Lu replacing Mg (Lu$_\text{Mg}$) in cubic Mg$_2$SiO$_4$ (space group Fd-3m, no. 227) (1 in 8) was studied in r²SCAN (remark: doubtful: differences from other cells or methods may come from unequal k-meshes, smearings or other settings), where its maximum spin magnetic moment on a single atom equals 0.142 μB.
tetragonal HoAu$_2$ (space group I4/mmm, no. 139) was studied in r²SCAN, where its maximum spin magnetic moment on a single atom equals 3.556 μB. In experiments on HoAu2 (I4/mmm), the ordered moment is 6.4 μB (for Ho, neutron powder diffraction).
CuNb2O6 (space group P-1) was studied in r2SCAN+D3(BJ) (remark: not the ground state), where its maximum spin magnetic moment on a single atom equals 0.695 μB.
The (010) surface of FeBi2HfO6 (space group P21/c) (12.0 Å film) was studied in PBEsol, where its maximum spin magnetic moment on a single atom equals 3.380 μB.